1. Th3P4-type Nd$_{3}$S$_{4}$: r²SCAN mean atomic volume 22.6 A^3/atom; vs experiment: volume 22.13 Å³/atom (diffraction)
2. orthorhombic perovskite SrHfO$_{3}$(010) in Pnma, #62: r²SCAN surface formation energy 1.32 J/m2
3. CuAl3As2Te2 in P-4m2: HSE maximum directional lattice thermal conductivity κ$_{lat}$ at T = 300 K (BTE with HSE06 force constants) 15.67 W/(m·K)
4. Gd$_{3}$YO$_{6}$ in R$\bar{3}$, #148, temperature: 300: Boltzmann equation in PET-OMat, on a structure that the potential relaxed and DFT didn't (remark: without scattering by spins) lattice thermal conductivity along the b axis at 300 K from the Boltzmann transport equation with a machine-learning potential 7.74 W/(m·K), phonon thermal conductivity along the c axis at 300 K from the BTE with an ML potential 7.20 W/(m·K)
5. CaIrSn$_{2}$(041) in Cmcm, #63: r²SCAN surface formation energy 0.87 J/m2
6. BiScO4 in P2/c, wavelength: 248, thickness: 2000, diameter: 50, bias: 3, gap: HSE06, bands: hse06: a photodiode's simulation (drift-diffusion, with HSE06's gap and carriers and r2SCAN's spectrum) photodiode cut-off frequency 5.52 GHz, photodiode quantum efficiency (QE) at 248 nm 100 %, bandwidth-efficiency product 5.52 GHz, saturation current density J$_{sat}$ 434.3 A/cm²
7. MnRh4Zn3 in Pmmm: r²SCAN shear modulus G 83 GPa, Young's modulus E 218 GPa
8. HgGa4As4S in R3m: r2SCAN+rVV10 m$_{h}$* along the heaviest direction 1.15 m₀, separation ΔE between the top valence band and the next lower band at the hole band edge 0.00 eV, smallest separation ΔE$_{min}$ to the next band for near-edge hole states 0.00 eV, energy separation between the VBM and the opposite-spin valence band edge 0.00 eV
9. Pd$_{5}$CuIn$_{2}$ in Pbam, #55: revTPSS mean atomic volume 15.3 A^3/atom
10. Li$_{3}$BiS$_{3}$ in R$\bar{3}$, #148: r2SCAN, harmonic r2SCAN frequency of the lowest optical mode at Γ (negative values denote imaginary frequencies) 49 1/cm, r2SCAN maximum zone-center phonon frequency without the nonanalytic correction 388 1/cm, minimum r2SCAN phonon frequency at cell-doubling zone-boundary points (negative if imaginary) 38 1/cm, largest-magnitude imaginary frequency in the r2SCAN phonon spectrum (shown as negative, 0 if none) 0 1/cm, phonon cutoff frequency from r2SCAN 422 1/cm, first moment of the normalized r2SCAN phonon density of states 228 1/cm
11. ordered Hf$_{0.5}$Ti$_{0.5}$O$_{2}$ in P2$_{1}$2$_{1}$2, #18: r2SCANh calculated band gap E$_{g}$ 4.04 eV; vs experiment: Hf0.5Ti0.5O2 (orthorhombic, Pbcn): optical gap 3.42 eV (film, annealed, indirect allowed transition, XPS Hf:Ti 0.38:0.62, optical absorption)
12. Sc$_{2}$PtGe(11$\bar{2}$) in P2$_{1}$/m, #11: r²SCAN work function φ 3.98 eV
13. Ta$_{2}$Mo in I4/mmm, #139: r²SCAN formation energy -0.16 eV atom⁻¹
14. Ca$_{5}$TaN$_{5}$ in Pbcm, #57: HSE06, with r2SCAN's spin-orbit correction calculated energy gap of the photodiode's absorbing layer 2.51 eV
15. CH$_{2}$ON$_{4}$ in P4$_{1}$2$_{1}$2, #92: r2SCAN+rVV10 net spin moment 0.00 μB per atom
16. RbCu2TaS4 in Ama2: strained cells' stresses (r2SCAN) longitudinal elastic constant supplied to AMSET 39 GPa
17. orthorhombic Ag$_{2}$CrO$_{4}$: r²SCAN volumetric mass density 5.74 g/cm3, energy relative to competing phases -54 meV per atom, cohesive energy E$_{c}$ 4.11 eV atom⁻¹; vs experiment: density 5.63 g/cm³ (298 K)
18. La$_{4}$SiO$_{2}$(0001) in R$\bar{3}$m, #166: r2SCAN+rVV10 work function φ 3.50 eV
19. r-BS in R$\bar{3}$m, #166: G0W0@r2SCAN calculated min. direct gap (G0W0, incl. SOC) 4.78 eV, calculated G₀W₀+SOC gap difference E$_{g}$(direct) − E$_{g}$(fundamental) 1.34 eV
20. TlGaTe2 in I4/mcm: HSE formation energy -0.46 eV atom⁻¹
21. Co$_{4}$Ru$_{3}$(103) in I4/mmm, #139: r²SCAN work function φ 4.65 eV
22. Rb2S2 in P-62m, (10-11) surface: r2SCAN+rVV10 surface formation energy 0.32 J/m2
23. AgZn2InPo4 in I-42m: r²SCAN cutoff MFP giving half of the total lattice thermal conductivity at 300 K by the BTE with the r2SCAN meta-GGA 72.9 nm, four-phonon scattering fraction for heat-carrying modes at 300 K from the Boltzmann transport equation with r2SCAN 30.0 %
24. LaSbO$_{4}$ in P2$_{1}$/c, #14: r²SCAN calculated band gap E$_{g}$ 2.99 eV
25. hexagonal BaAl2O4 in P63: r2SCAN+rVV10 net spin moment 0.00 μB per atom
26. InNbO4 in P2/c, gap: HSE06, wavelength: 589, thickness: 500: r2SCAN with independent particles and HSE06's gap, where absorption reaches 1 per μm (remark: by direct transitions alone, 0.20 eV above the indirect gap) E(α = 1 μm⁻¹) 5.07 eV
27. CaPb$_{3}$Se$_{4}$ in Cmmm, #65: HSEsol net spin moment 0.00 μB per atom
28. AlMo$_{2}$O$_{6}$ in P4$_{2}$/mnm, #136: HSE net spin moment 0.00 μB per atom
29. CaThNb$_{2}$O$_{8}$ in C2, #5: HSE calculated band gap E$_{g}$ 5.33 eV
30. Ga$_{2}$S$_{5}$ in C2/m, #12: r2SCAN with independent particles and HSE06's gap, where absorption reaches 1 per μm (remark: by direct transitions alone, 0.69 eV above the indirect gap) E(α = 1 μm⁻¹) 2.77 eV
31. ZrSnO$_{4}$ in P2/c, #13: r²SCAN mean atomic volume 12.2 A^3/atom
32. LiRuIn$_{2}$(331) in Fm$\bar{3}$m, #225: r2SCAN+rVV10 work function φ 4.07 eV